Task: estimate the LAK result for Sc2BN3 in P3m1.
Answer: orientationally averaged effective hole mass (harmonic average) 2.142 m₀

Task: estimate the hybrid DFT (HSE06) result for a 2D sheet of Sb2Se3 (in-plane strain: +2%, biaxial).
Answer: calculated energy gap 1.1 eV

Task: estimate the DFT (PBEsol) result for MgRhGe3 in I4mm.
Answer: electronic density of states near the Fermi level (within about 0.2 eV) 0.337 states/eV per atom, intraband plasma frequency ωp (isotropic average) 5.372 eV, in-plane Drude plasma frequency 6.155 eV, bare c-axis plasma frequency ωp,c 3.288 eV, product of resistivity and electron mean free path, averaged over directions 13.69 10⁻¹⁶ Ω m² and bulk resistivity × MFP, basal plane 10.57 10⁻¹⁶ Ω m²

Task: estimate the DFT (r2SCAN) result for Ir3CuAl12 in Pmm2 (at p = 10 GPa).
Answer: mean atomic volume 14 Å³/atom

Q: What does DFT (PBE) give for GeSi4C5 in Cm (uniaxially strained by +1.5% along [010])?
A: The mean atomic volume is 11 Å³/atom.

Task: estimate the MACE-MPA-0 (machine-learned potential) result for CaGe2 in P-3m1.
Answer: Debye temperature from elastic constants 290.3 K

Q: What does MACE-MPA-0 (machine-learned potential) give for TlInI2 in P4/mmm (remark: without LO-TO splitting)?
A: The highest optical phonon frequency at Γ is 87 cm-1.

Task: estimate the LAK result for a sheet of Pb2SSe (on the lattice of Sn2SSe) (remark: doubtful: the k-points may have missed a band edge, or a crossing of bands).
Answer: CBM depth below vacuum 3.2 eV

Task: estimate the DFT (PBE) result for wurtzite BN (-1.5% (0001) biaxial strain) (remark: without LO-TO splitting).
Answer: highest optical phonon frequency at Γ 1131 cm-1
In experiments on unstrained BN (hexagonal, P63/mmc), the highest zone-centre phonon is 1370 cm⁻¹ (Lorentz oscillator parameters from literature infrared data).

Task: estimate the DFT (r2SCAN) result for RuBiFe2O6 in R3.
Answer: electronic density of states near the Fermi level (within about 0.2 eV) 0.188 states/eV per atom, spin polarization near the Fermi level -81.05 % and max. atomic spin moment ms 3.900 Bohr magnetons

Task: estimate the DFT (PBE) result for SnSi2 in Imma (under +4.5% shear between [100] and [001]).
Answer: electronic density of states near the Fermi level (within about 0.2 eV) 0.145 states/eV per atom, strain energy per atom 7.703 meV per atom and shearing stress 2.181 GPa

Task: estimate the DFT (PBE) result for WP in P-6m2.
Answer: mean atomic volume 15 Å³/atom
Measurements on WP (Pnma) find a volume of 14.39 Å³/atom (diffraction).

Task: estimate the DFT (PBEsol) result for Mo4IrPt2Ag in Pmm2.
Answer: electronic density of states near the Fermi level (within about 0.2 eV) 0.703 states/eV per atom

Q: What does DFT (r2SCAN) give for alpha-PbO2-type SnO2 in Pbcn?
A: The calculated energy gap is 1.9 eV.
Experiment gives SnO2 (Pbcn) a band gap of 3.74 eV (film, optical transmission).

Task: estimate the DFT (r2SCAN) result for BePb2S2Se in P3m1.
Answer: orientationally averaged effective hole mass (harmonic average) 0.628 m₀

Q: What does DFT-LDA give for body-centered tetragonal Sn in I4/mmm (+1.2% (110) biaxial strain)?
A: The electronic density of states near the Fermi level (within about 0.2 eV) is 0.511 states/eV per atom, the average band velocity magnitude at EF is 15.54 10⁵ m/s and the mean in-plane stress (negative in compression) is 0.744 GPa.